L12 Zn3Nb by SevenNet-0 (machine-learned potential) => bulk modulus K 133 GPa
AuHf2 (space group I4/mmm, tetragonal), uniaxially strained by -2.25% along [100] by PBEsol => N(E) within ~0.2 eV of E_F 0.356 states/eV per atom, average electron speed at the Fermi level 5.153 10⁵ m/s, strain energy per atom 4.479 meV atom⁻¹, uniaxial stress σ (positive in tension) -3.399 GPa
Ga2PAs (space group P3m1, trigonal) by SevenNet-0 (machine-learned potential) => single-crystal elastic constant C44 26.45 GPa, ν_H 0.310, theoretical Vickers hardness (H_v, empirical model) 4.351 GPa, v_L (polycrystal) 4.781 km s⁻¹, polycrystalline shear wave velocity 2.507 km s⁻¹, Debye temperature from elastic constants 296.9 K
Mn2SeTe (space group R-3m, rhombohedral), [11-20], [1-100] shear strain component = +2.4% by PBEsol => calculated band gap 0.00 eV [measured: Mn2SeTe (alloy, P63mc): band gap 2.7 eV (film, UV-visible optical transmission)]